First-principles data

With PET-OMat-S (machine-learned potential), we obtain for distrontium silicate (I4/mmm, #139) a C$_{44}$ of 77.73 GPa, a Hill-averaged Poisson ratio of 0.235, a longitudinal sound velocity v$_l$ (polycrystalline) of 6.714 km/s, a polycrystalline transverse sound velocity of 3.951 km/s and a Θ$_D$ (elastic) of 564.2 K.

Calculations on La1 O6 Ra2 Sb1 (R$\bar{3}$, #148) (+1.5% [11$\bar{2}$0] uniaxial strain, lateral dimensions fixed) with DFT-r2SCAN (remark: doubtful) yield a static dielectric constant κ of 26.0.

Calculations on CaMgVI6 (P312) with r²SCANh yield a net magnetization of 0.33 μ_B/atom.

Measurements on unstrained GeTe (distorted rock salt, R3m) find a band gap of 0.6 eV. Calculations on α-germanium(II) telluride (R3m, #160) ((0001) in-plane biaxial strain of +1%, no out-of-plane cell relaxation) with GLLB-SC yield a calculated electronic band gap of 0.97 eV.

Calculations on W2RhAl (I4/mmm) with MACE-MPA-0 (machine-learned potential) (remark: doubtful: the cell is unstable against strain in DFT) yield a C$_{11}$ of 199.9 GPa, a C$_{12}$ of 275.7 GPa, a C$_{13}$ of 172.0 GPa, a C$_{33}$ of 306.3 GPa and a C$_{44}$ of 99.15 GPa.

With MACE-MPA-0 (machine-learned potential), we obtain for Ag1 Sc4 Zr1 (P4/mmm, #123) a mean atomic volume of 23.2 Å³ per atom.

Calculations on Ta3W2Ru (P4/mmm) with DFT-HSE06 yield a density of states within about 0.2 eV of the Fermi energy of 0.355 states/eV per atom.

With PET-OMat-S (machine-learned potential), we obtain for K2Be2PAs (P-6m2) a bulk modulus B$_0$ of 41 GPa.